Computed values

Na<sub>6</sub>S<sub>5</sub>O (P31m, trigonal), biaxial ε<sub>∥</sub> = -1%, (0001) plane by GGA-PBEsol -> cell volume per atom 20.4 Å³/atom
In2NI (P-6m2) by rVV10 -> cell volume per atom 29.0 Å³/atom
half-Heusler LuNiBi (F-43m), -1.5% biaxial strain in the (001) plane, other dimensions held by GGA-PBE (remark: doubtful: the gap is so narrow that the bands may be crossed or inverted) -> computed direct gap E<sub>g</sub>,dir 0.110 eV
gallium monosulfide, 2D sheet, in-plane ε<sub>xx</sub> = ε<sub>yy</sub> = -3% by GGA-PBEsol -> CBM depth below vacuum 3.73 eV
Ag<sub>2</sub>Sn<sub>3</sub> (P-3m1, trigonal) by LAK -> computed E<sub>g</sub> 0.00 eV
CdZnSeTe (Pmm2, orthorhombic) by LDA -> lattice parameter a 4.197 Å, lattice constant b 4.246 Å, c-axis length 6.003 Å, density ρ 5.965 g/cm^3, mean NN distance 2.526 Å, shortest Se–neighbor distance in the first coordination shell 2.460 Å
B1 columbium carbide by GGA-PBE -> cell volume per atom 11.3 Å³/atom; vs measured: volume = 11.16 Å³/atom (diffraction)
BeHgZn6S8 (P3m1) by PBE+D3(BJ) -> computed E<sub>g</sub> 1.28 eV
ScCoSn (Pnma, orthorhombic) by GGA-PBE -> lattice parameter a 6.847 Å, lattice constant b 4.437 Å, c-axis length 7.237 Å
zincblende cadmium(II) selenide (F-43m, cubic), uniaxial strain ε = -0.5% along [110] by LDA -> cell volume per atom 27.2 Å³/atom; vs measured: unstrained CdSe (P63mc): volume = 28.05 Å³/atom (diffraction)
Cs2AgAlH6 (Fm-3m) by revTPSS -> ΔE<sub>f</sub> -0.10 eV per atom
NiPt<sub>3</sub>Pd<sub>2</sub>Au<sub>2</sub> (Fmm2, orthorhombic), biaxial ε<sub>∥</sub> = +2.25%, (010) plane by AM05 -> magnetic moment 0.18 μ_B/atom
CdZnS<sub>2</sub> (P-4m2, tetragonal) by PBEsol+U -> cell volume per atom 21.6 Å³/atom
SrEuTi2O6 (Fm-3m), at 3 GPa by GGA-PBEsol -> DOS(E<sub>F</sub>) 0.420 states/eV per atom, spin polarisation of the electronic states near the Fermi level 64.50 %, highest spin moment of any atom 6.465 μB
GeSn2N4 (P21/m), -1.5% uniaxial strain along [001] by r²SCAN -> lattice parameter a 8.568 Å, lattice constant b 3.319 Å, c-axis length 8.486 Å, density ρ 5.737 g/cm^3, mean NN distance 1.921 Å, shortest N–neighbor distance in the first coordination shell 1.828 Å
KLaTa<sub>2</sub>O<sub>6</sub> (P4/mmm, tetragonal) by MACE-MPA-0 (machine-learned potential) -> compression modulus 191 GPa
In2Sn5 (C2/m), +2% uniaxial strain along [100] by GGA-PBE -> cell volume per atom 28.2 Å³/atom
Mg<sub>2</sub>TiGeO<sub>6</sub> (R3, rhombohedral), uniaxial strain ε = -0.8% along [0001] by MACE-MPA-0 (machine-learned potential) -> cell volume per atom 10.3 Å³/atom
MnCo<sub>3</sub> (Pm-3m, cubic) by GGA-PBEsol -> mean magnitude of the group velocity on the Fermi surface 2.705 10⁵ m/s, highest spin moment of any atom 2.165 μB; vs measured: Co0.75Mn0.25 (alloy, Fm-3m): ordered moment = 0.6 μB (for Co, average moment)
HfTi<sub>3</sub>N<sub>4</sub> (C2/m, monoclinic), biaxial ε<sub>∥</sub> = +1.5%, (001) plane by r²SCAN -> electronic density of states near the Fermi level (within about 0.2 eV) 0.434 states/eV per atom, E(ε) − E(0) 7.868 meV atom⁻¹, mean in-plane stress σ<sub>∥</sub> (positive = tensile) 8.304 GPa
Ta<sub>2</sub>TiC<sub>3</sub> (Immm, orthorhombic) by r²SCAN -> ΔE<sub>f</sub> -0.89 eV per atom
RbZrBr3 (P63/mmc) by GGA-PBEsol (remark: without LO-TO splitting) -> top zone-centre optical mode 223 1/cm
Cd2SnMgO4 (P4mm), at 10 GPa by GGA-PBE -> cell volume per atom 13.0 Å³/atom
MnNi6Pt (P4/mmm) by GGA-PBEsol (remark: doubtful) -> cell volume per atom 11.2 Å³/atom